- Zr5AlC2 in P-6m2, #187: PET-OMat-S (machine-learned potential) atomic volume 18 Å³ per atom
- CaO in P63mc, #186: DFT (PBEsol) optical transition energy (median) 7.608 eV
- ZrNbInC in P-3m1: DFT (PBEsol) mean density of states in a window of roughly ±0.2 eV centred on EF 0.323 states/eV per atom, Voigt–Reuss–Hill shear modulus 98.85 GPa, Hill Young's modulus EH 242.9 GPa, stiffness matrix element C11 289.9 GPa, stiffness matrix element C12 78.47 GPa, stiffness matrix element C13 87.73 GPa
- Sc4Pd3Zn in P4/mmm, #123: hybrid DFT (HSE06) (remark: doubtful: it includes the strain energy of another functional's geometry) E_f -0.9 eV/atom
- LaPt4Ag in F-43m: PET-OMat-S (machine-learned potential) (remark: without LO-TO splitting) ω_max(Γ) 217 cm-1
- C10H4Cl4N2O2 in C2/c, at 3 GPa: r²SCAN+D3(BJ) atomic volume 11 Å³ per atom [measured: C10H4Cl4N2O2 (C2/c) at ambient pressure: volume = 13.57 Å³/atom (173 K, diffraction)]
- CoPdSn6 in R-3, #148: rev-vdW-DF2 mean density of states in a window of roughly ±0.2 eV centred on EF 0.617 states/eV per atom
- Co2Cu3In5 in P3m1, at 4 GPa: DFT (PBEsol) magnetic moment 0.2 μ_B/atom
- COTe in R3m, +1% uniaxial strain along [11-20]: HSE06+BSE binding energy Eb of the lowest-energy direct exciton 2.825 eV, lowest dipole-allowed exciton energy 3.313 eV
- C9H7N3OTe in P-1, #2: rVV10 bulk modulus B 14 GPa
- SrTa2Sb2O11 in Cm, #8: DFT (PBEsol) E_f -2.2 eV/atom
- Ba2PtAl in R3m, #160: rev-vdW-DF2 computed band-gap energy 0.0 eV
- Fe3Ni7 in C2/m, #12: DFT (PBEsol) magnetic moment 1.2 μ_B/atom [measured: Fe0.3Ni0.7 (alloy, Fm-3m): saturation moment per atom = 1.26 μB (magnetisation)]
- ZrPt4S7Se3 in P3m1, +1.6% biaxial strain in the (0001) plane, other dimensions held: r²SCAN+rVV10 E(ε) − E(0) 7.153 meV per atom, average in-plane stress (tensile positive) 3.548 GPa
- In2Ga5PAs6 in R3m, #160: PET-OMAD-S (machine-learned potential) (remark: without LO-TO splitting) ω_max(Γ) 346 cm-1
- 1T-HfSe2, uniaxial ε_[0001] = +3%, ε⊥ = 0: MN12-SX computed smallest direct gap 2.296 eV, hole effective mass (harmonic mean over directions) 0.295 m₀ [measured: unstrained HfSe2 (1T, P-3m1): smallest direct gap = 2.02 eV (reflectivity)]
- InB2NSb2 in P3m1, #156, with the lattice vectors of GaB2NSb2: DFT (r2SCAN) mean NN distance 1.971 Å, average In-site bond length (3 nearest neighbors) 2.178 Å
- Cs2CdGeTe4 in I-42m, #121: MACE-MPA-0 (machine-learned potential) E_f -0.6 eV/atom
- SrCaSnPbTe4 in P2/m, #10: DFT (PBEsol) (remark: without LO-TO splitting) ω_max(Γ) 166 cm-1
- In3Al3Sb4As2 in P3m1, #156: MVS average electron effective mass 0.14 m₀
- ordered Sn0.6Ge0.4 in Imm2, #44, [001] axis strained uniaxially by -1%: DFT (r2SCAN) atomic volume 30 Å³ per atom
- AlAsSe in P21/m, #11: r²SCAN+D3(BJ) atomic volume 26 Å³ per atom
- Cu8Al in C2/m, #12: DFT (PBEsol) density 8.408 g/cm3, mean NN distance 2.527 Å, a 8.424 Å, b 7.627 Å, cell parameter along the c axis 3.642 Å, β (conventional cell) 115.4 degrees
- C12H6N2O2S2 in P21/c, #14, at a pressure of 4 GPa: r²SCAN+D3(BJ) atomic volume 10 Å³ per atom [measured: C12H6N2O2S2 (P21/c) at ambient pressure: volume = 11.47 Å³/atom (171 K, diffraction)]